Within r²SCAN, PtCu3 in I4132 is found to have a ΔEf of -0.08 eV atom⁻¹. When PtCu3 (Pm-3m) is measured, the formation enthalpy is -43.2 kJ/mol.

Zr₅TiNi₆BAs₅ in P2₁/m was studied in r²SCAN, where its ΔEf equals -0.88 eV atom⁻¹.